Simulation summary

Crystal	Symmetry	System	Theory	Result	measured
Al6Lu17O36Zr	No. 1	-	DFT-r2SCAN	volume 12.3 Å³ per atom	-
W5Si3-type Cr5Si3	-	(101) slab, without spin polarization	DFT-r2SCAN	work function 4.57 eV	-
BiO2	No. 15	(110) slab	DFT-r2SCAN	surface energy 0.65 J/m²	-
LiNbO3-type MgO3Sn	-	-	DFT-r2SCAN	calculated least direct gap 3.30 eV	-
CaNb2O4	Pbcm	pH: 7	a Pourbaix diagram (r2SCAN, with tabulated energies of ions and oxides)	driving force to decompose in water at pH 7 and 1.23 V 0.99 eV per atom; share of its atoms other than O and H that dissolve or leave as gas at pH 7 and 1.23 V 0.00 %; volume of the solids with oxygen that it turns into at pH 7 and 1.23 V, over its own 1.3	-
O6Ti2W	No. 162	-	r2SCAN+U	volume 10.7 Å³ per atom	-
CsNaTe	No. 129	-	HSE06+D3	volume 37.1 Å³ per atom	-
Mg3P2	P-3m1	Ge on P's site	the study of a defect (r2SCAN+rVV10, against HSE06's band edges)	defect's formation energy in mid-gap, under the growth that favours it 0.80 eV	-
As4Fe4LaRb	No. 123	-	DFT-r2SCAN	bulk modulus 52 GPa	-
P3Pb2Sn2	No. 166	(0001) slab	r2SCAN+rVV10	work function 3.87 eV	-
ErSnZr2	No. 63	-	DFT-r2SCAN	formation energy -0.36 eV per atom	-
SrPt3Ag2	P6/mmm	-	DFT-r2SCAN	share of the equilibrium shape on {0001} 7.8 %	-
ZnSn2O5	Cmcm	-	DFT-HSE06	calculated band gap 2.81 eV	-
Cr2KLaO8	No. 14	-	r2SCANh	calculated least direct gap 3.86 eV; calculated band gap with spin-orbit coupling 3.86 eV; density 3.81 g/cm³; energy above competing phases -49 meV/atom	-
Zr7Ta8VC16	P-1	no spin	DFT-r2SCAN	volume 11.8 Å³ per atom	-
C2H6O2Se	No. 15	-	r2SCAN+rVV10	volume 9.9 Å³ per atom	volume 10.22 Å³/atom (243 K, diffraction)
O5Ra2Y2	No. 55	-	DFT-HSE06	calculated least direct gap 4.40 eV; calculated band gap with spin-orbit coupling 4.06 eV	-
Ge5HfO24Zn12	No. 1	(01-1) slab	DFT-r2SCAN	surface energy 1.10 J/m²	-
L10 AlTi	-	(110) slab	DFT-r2SCAN	surface energy 1.80 J/m²	-
Ge5Sr9	No. 176	-	DFT-r2SCAN	density 4.12 g/cm³; energy above competing phases 56 meV/atom; cohesive energy 3.14 eV/atom	-
ScTiO	P4/nmm	-	DFT-r2SCAN	formation energy -2.11 eV per atom	-
AgZn2O(BO3)	P21/c	-	evGW0 from r2SCAN	least direct gap by evGW0 3.85 eV	-
Mg7O16W	No. 1	-	DFT-r2SCAN	formation energy -1.86 eV per atom	-
MgS	F-43m	-	RPA on RPBE's orbitals, for r2SCAN+rVV10's lowest face	surface energy by the RPA 0.73 J/m²	-
ordered Cd0.8Zn0.2Se	No. 160	(11-20) slab	DFT-r2SCAN	ionization potential 5.95 eV	-
CdO6Sb2	No. 162	-	DFT-r2SCAN	calculated band gap 2.42 eV	band gap 3.48 eV (powder, diffuse reflectance)
OZr3	No. 155	(0001) slab, slab: large	DFT-r2SCAN	adsorption energy of F by r2SCAN -3.054 eV	-
C2O6Ti	No. 205	(111) slab	DFT-r2SCAN	surface energy 0.65 J/m²	-
Ge2Sc	No. 63	(150) slab	DFT-PBEsol	surface energy 1.25 J/m²	-
Si4Zr5	No. 92	-	DFT-r2SCAN	elongation of the equilibrium shape 1.03; flatness of the equilibrium shape 1; share of the equilibrium shape on its main form of face 30 %; mean surface energy of the equilibrium shape 1.95 J/m²; formation energy of a 5 nm particle -0.673 eV per atom; sphericity of the equilibrium shape 0.97	-
Sc5ZrCo4	P4/mmm	(001) surface	RPBE	adsorption energy of O by RPBE -3.10 eV; adsorption energy of C by RPBE -0.27 eV; adsorption energy of C less that of O by RPBE 2.825 eV	-
HfSnO4	Cmmm	gap: G0W0, wavelength: 589, thickness: 500	an independent-particle absorption spectrum (r2SCAN, shifted to G0W0's gap)	calculated height of the onset of absorption above the band gap 0.64 eV; refractive index at 589 nm 1.96; birefringence at 589 nm 0.103	-